DFT (r2SCAN) predicts that Ba2PbSn3O9 [P4/mmm] has a formation energy of -2.19 eV per atom. DFT (PBEsol) gives Mn2RuPt [P4/mmm] (P = 2 GPa) a volume of 13.5 Å³ per atom. revTPSS predicts that In4Ga2N3As3 [Cm] (remark: doubtful: it includes the strain energy of another functional's geometry) has a formation energy of 0.05 eV per atom. rev-vdW-DF2 gives WNbS4 [P-6m2] a formation energy of -1.08 eV per atom. PET-OMat-S (machine-learned potential) predicts that Sc2V2PtCu [P4/mmm] has a volume of 16.7 Å³ per atom. vdW-DF-C09 predicts that Pb2TiZrO6 [P4mm] has a volume of 13.4 Å³ per atom. optB88-vdW predicts that SnReS4 [P-6m2] has a density of states within about 0.2 eV of the Fermi level of 0.370 states/eV per atom. DFT (PBE) predicts that L12 Ni3Ge has a bulk modulus of 189 GPa. DFT (PBEsol) predicts that RbLiTa2O6 [Amm2] (remark: doubtful: it includes the strain energy of another functional's geometry) has a formation energy of -2.66 eV per atom. HSE06@PBE gives MgZnO2 [P-4m2] (P = 4 GPa) a calculated smallest direct gap of 3.854 eV. Measurements on MgZnO2 (alloy, P63mc) find a band gap of 4.5 eV (film). MACE-MPA-0+D3(BJ) (machine-learned potential) predicts that vanadyl arsenate [P-1] (+3% biaxial strain parallel to (001)) has a volume of 16.4 Å³ per atom. When unstrained VAsO5 (P21/c) is measured, the volume is 11.92 Å³/atom (298 K, diffraction). rSCAN predicts that Hf3Ti3PtAl2 [Amm2] has a density of states at the Fermi level of 0.826 states/eV per atom. GLLB-SC gives Mg2ZnO3 [Immm] (remark: doubtful) a hole mass (harmonic mean over directions) of 2.679 m_e. DFT (PBEsol) predicts that klockmannite copper(II) selenide [P63/mmc] (P = 9 GPa) has a volume of 17.7 Å³ per atom. As measured, CuSe (P63/mmc) at ambient pressure has a volume of 19.31 Å³/atom (diffraction). WC predicts that BaSrNb2O6 [P4/mmm] has a density of states within about 0.2 eV of the Fermi level of 0.259 states/eV per atom. hybrid DFT (HSE06) predicts that HfZr2TiO8 [Amm2] has a calculated band gap of 4.35 eV. DFT (PBE) predicts that HgZnSSe [Pmm2] has a formation energy of -0.43 eV per atom. DFT (PBE) predicts that ScBSe3 [I-4m2] (+3% biaxial strain in the (001) plane, other dimensions held) has a mean distance to the nearest neighbour of 2.377 Å, a shortest distance from B to its first shell of neighbours of 2.202 Å and a longest distance from B to its first shell of neighbours of 2.202 Å. LAK predicts that W3MoO12 [P4/mmm] (remark: doubtful: it includes the strain energy of another functional's geometry) has a formation energy of -2.29 eV per atom. MACE-MPA-0 (machine-learned potential) predicts that Al2PAs [R-3m] has a formation energy of -0.28 eV per atom. DFT (PBEsol) predicts that Sn3Pb4Si3 [Cm] has a mean distance from the Pb site to its 4 nearest neighbours of 2.876 Å. SevenNet-l3i5 (machine-learned potential) gives In2AsSb [P3m1] (+1% biaxial strain parallel to (0001)) a volume of 33.4 Å³ per atom. PBE+D3(BJ) gives HfSSe [P3m1] a lowest optical phonon at the zone centre (negative if imaginary) of 108.5 cm⁻¹, a mean electronic relative permittivity of 11.01 and a long-wavelength refractive index (mean over directions) of 3.318. Experiment gives HfSSe (CdI2 type, P-3m1) an electronic permittivity of 9.8 (in the basal plane, 298 K, infrared reflectance). PBE0 gives w-indium nitride (-2.25% (0001) biaxial strain, out-of-plane dimension fixed) a calculated band gap of 1.54 eV. In the lab, unstrained InN (P63mc) shows a band gap of 0.7 eV (photoluminescence). DFT (LDA) gives SnCdTiTe4 [R3m] a density of states within about 0.2 eV of the Fermi level of 0.559 states/eV per atom, a spin polarisation near the Fermi level of 43.70 % and a largest spin moment on one atom of 0.354 μB. PBE+D3(BJ) gives Bi6TeSe5 [P3m1] (-1.5% (0001) biaxial strain, out-of-plane dimension fixed) an energy relative to the unstrained cell of 4.739 meV/atom and a mean in-plane stress, positive in tension of -1.738 GPa. DFT (LDA) gives Pt2Cu3Al3 [P-6m2] a density of states within about 0.2 eV of the Fermi level of 0.445 states/eV per atom. optB88-vdW predicts that Pd2CoAl [P3m1] (P = 2.5 GPa) has a density of states within about 0.2 eV of the Fermi level of 0.829 states/eV per atom, a mean Fermi velocity of 3.234 10⁵ m/s, a spin polarisation near the Fermi level of -41.08 % and a largest spin moment on one atom of 1.171 μB. MACE-MPA-0 (machine-learned potential) predicts that SnGe2SeTe2 [Imm2] (+2.4% biaxial strain parallel to (001)) has a volume of 29.1 Å³ per atom. DFT (LDA) predicts that InB2N3 [Fmm2] (remark: doubtful: it includes the strain energy of another functional's geometry) has a formation energy of -0.77 eV per atom. PBE+U predicts that Sr4Mg3NiF16 [Cm] has a net magnetic moment of 0.08 μB per atom. DFT (r2SCAN) gives rutile hafnium oxide (remark: doubtful; without LO-TO splitting) a highest zone-center phonon frequency of 801 cm⁻¹. In the lab, HfO2 (monoclinic, P21/c) shows a highest zone-centre phonon of 774 cm⁻¹ (highest Raman-active mode, Raman spectroscopy).